Computed values

With DFT (r2SCAN), we obtain for Mg4Hg3O7 (R-3m) a volume of 11 Å³ per atom. With DFT (PBEsol), we obtain for Co2InNi (Cmmm) a magnetic moment of 0.7 μB per atom. With DFT (PBE), we obtain for CoPtNi2 (C2/m) a volume of 12 Å³ per atom. Calculations on α-B (R-3m) (sheared by +3.6% between the [1-100] and [0001] axes) with DFT (PBEsol) yield a hole mass (harmonic mean over directions) of 0.278 m_e, an energy relative to the unstrained cell of 6.002 meV/atom and a shear stress of 7.470 GPa. In the lab, unstrained B (β-rhombohedral, R-3m) shows a hole mass of 1.8 m_e. With DFT (PBE), we obtain for Hf2ZrSiO8 (Cm) a shortest distance from Si to its first shell of neighbours of 1.695 Å and a longest distance from Si to its first shell of neighbours of 1.842 Å. With PET-MAD-S 1.6+D3(BJ) (machine-learned potential), we obtain for K2CdF2Cl2 (P4/mmm) a volume of 25 Å³ per atom. Calculations on R8 Si (R-3) with SCC-DFTB (tight binding) yield a volume of 18 Å³ per atom. Experiment gives Si (Fd-3m) a volume of 20.02 Å³/atom (298 K, diffraction). Calculations on Tl2TeCl6 (Fm-3m) (uniaxial [001] strain of -1%) with GW (G0W0 from PBE) yield a calculated band gap of 3.3 eV.